Computed values

revPBE+D3 run on NH4Cl [P-43m] finished: shear modulus of a randomly oriented polycrystal = 16.1 GPa, E (polycrystalline average) = 40.2 GPa, Poisson's ratio (polycrystalline average) = 0.252, stiffness matrix element C11 = 48.6 GPa, stiffness matrix element C12 = 16.2 GPa, stiffness matrix element C13 = 16.2 GPa
r2SCAN+D4 run on orthorhombic Ba3Gd2P4S16 [Pbcn, #60] finished: Gd spin magnetic moment ms = 6.97 μ_B
DFT (PBE) run on hexagonal ferric selenite [P63/m, #176] finished: calculated band-gap energy = 1.10 eV
r2SCANh run on β-magnesium molybdate [C2/m, #12] finished: calculated lowest direct bandgap = 5.08 eV [measured: optical gap 4.97 eV (the energy at which the edge's Urbach tails converge, from 100 to 500 K, by optical absorption, on a single crystal)]